Computed values

Au₇Cu₂In₂ (Immm), -1.5% biaxial strain in the (001) plane
functional: r2SCAN meta-GGA
longest distance from In to its first shell of neighbours: 3.220 Å
strain normal to the (001) plane: 1.930 %

Al₅CoCu₂NiRu (Amm2), -3.6% uniaxial strain along [001]
functional: DFT (PBEsol)
magnetic moment: 0.0 μB per atom

Co₂Ni₃Pd₃ (Pm)
functional: HSE06 hybrid DFT
density of states within about 0.2 eV of the Fermi level: 0.336 states/eV per atom
spin polarisation near the Fermi level: -29.07 %
largest spin moment on one atom: 2.449 μB

YPd2Al (P63/mmc), +1% biaxial strain in the (0001) plane
functional: r2SCAN meta-GGA
lattice constant a: 4.392 Å
lattice constant c: 9.048 Å
density: 7.221 g/cm³
mean distance to the nearest neighbour: 2.711 Å
shortest distance from Pd to its first shell of neighbours: 2.629 Å
longest distance from Pd to its first shell of neighbours: 3.135 Å
experiment: unstrained YPd2Al (P63/mmc): a = 4.339, c = 9.105 Å (single crystal, single-crystal X-ray diffraction)